Simulation summary

ordered SnSe0.5S1.5 in No. 166 by DFT-r2SCAN (remark: doubtful) → orientationally averaged electronic relative permittivity ε_r,∞ 6.845, long-wavelength refractive index n_∞ averaged over polarisation directions 2.616
Ce2N2Se in No. 164, (0001) biaxial strain, ε_∥ = -3%, ε_⊥ = 0 by DFT-r2SCAN (remark: without LO-TO splitting) → highest optical phonon frequency at Γ 462 cm^-1
YMnIr2Al in No. 119 by MACE-MPA-0 (machine-learned potential) (remark: not the ground state) → atomic volume 18.0 Å³ per atom
LaPtGaN in No. 129 by optB88-vdW → E_form -1.07 eV per atom
La3Y3Hg3Mg2Al in No. 44 by DFT-r2SCAN → lowest optical-branch frequency at the BZ center (negative for an imaginary mode) 32.65 cm^-1
HgO in P3221, +0.8% uniaxial strain along [0001] by rVV10 (remark: without LO-TO splitting) → highest optical phonon frequency at Γ 529 cm^-1
HfNbMo2 in No. 123 by OFR2 → near-Fermi-level density of states (DOS, window half-width ≈ 0.2 eV) 1.118 states/eV per atom, Fermi-surface average of v_F 4.674 10⁵ m/s
Ge7C in No. 8 by DFT (LDA) → lowest optical-branch frequency at the BZ center (negative for an imaginary mode) 67.34 cm^-1
LiBiCl6 in P312 by HISS+SOC → lowest optical-branch frequency at the BZ center (negative for an imaginary mode) -27.18 cm^-1
In2Ga5P7 in I-4m2 by PET-OMAD-S (machine-learned potential) → stiffness matrix element C44 48.93 GPa, Poisson's ratio (Hill) 0.281, empirically predicted hardness H_V 5.701 GPa, longitudinal sound speed in the polycrystalline material 5.324 km s⁻¹, shear sound speed (polycrystalline) 2.937 km s⁻¹, Θ_D (elastic) 350.2 K
Ni2CuZn5 in No. 139 by vdW-DF-cx → calculated E_g 0.00 eV
A15 Cr3Pt, under 4.5 GPa by PET-MAD-S 1.6 (machine-learned potential) (remark: without LO-TO splitting) → highest optical phonon frequency at Γ 242 cm^-1
AuCrS2 in R-3m, -1% biaxial strain in the (10-10) plane by DFT-HSE06 → calculated E_g 1.83 eV
YTi2 in No. 166, at the lattice parameters of YSc2 by HISS+SOC → near-Fermi-level density of states (DOS, window half-width ≈ 0.2 eV) 0.911 states/eV per atom, Fermi-surface average of v_F 2.472 10⁵ m/s
Ga2Al4InP7 in No. 8 by DFT-PBEsol (remark: doubtful) → static dielectric constant 11.6
ordered In0.75Ga0.25P0.75As0.25 in No. 8, at the lattice parameters of In3GaP3Sb by MACE-MPA-0 (machine-learned potential) (remark: without LO-TO splitting) → highest optical phonon frequency at Γ 303 cm^-1
magnesium orthosilicate in No. 227, (001)-plane biaxial strain: -2.4% by optB88-vdW → atomic volume 9.3 Å³ per atom [experiment: unstrained Mg2SiO4 (Fd-3m): volume 9.36 Å³/atom (diffraction)]
CaAg2Ge2 in No. 139, -2% uniaxial strain parallel to [110] by DFT-r2SCAN (remark: without LO-TO splitting) → highest optical phonon frequency at Γ 259 cm^-1
Ag2SiSe3 in No. 14, at the lattice parameters of Ag2SiS3 by HSEsol+SOC → calculated min. direct gap 1.814 eV
La2AuCuGe2 in No. 187 by DFT-HSE06 → near-Fermi-level density of states (DOS, window half-width ≈ 0.2 eV) 0.256 states/eV per atom, G_VRH 49.94 GPa, isotropic Young's modulus in the Voigt–Reuss–Hill (VRH) scheme 124.8 GPa, stiffness matrix element C11 175.5 GPa, stiffness matrix element C12 59.53 GPa, stiffness matrix element C13 48.28 GPa
cobalt monoboride in No. 63 by DFT-r2SCAN → unit-cell parameter a 2.840 Å, lattice constant b 7.123 Å, c 3.015 Å, crystal density 7.595 g/cm3, mean nearest-neighbour (NN) spacing 1.943 Å, minimum distance from B to its nearest neighbors 1.834 Å [experiment: CoB (orthorhombic, Pnma): density 7.25 g/cm³]
ordered Sn0.5Si0.5O2 in No. 13 by PET-OMAD-S (machine-learned potential) → bulk modulus K 231 GPa
CdAlAsSe in R3m, on the lattice of ZnAlAsSe by evGW@r2SCAN → calculated E_g 3.07 eV
NaTe in No. 12 by DFT-HSE06 → mean radius of the first coordination shell around the tellurium site 2.774 Å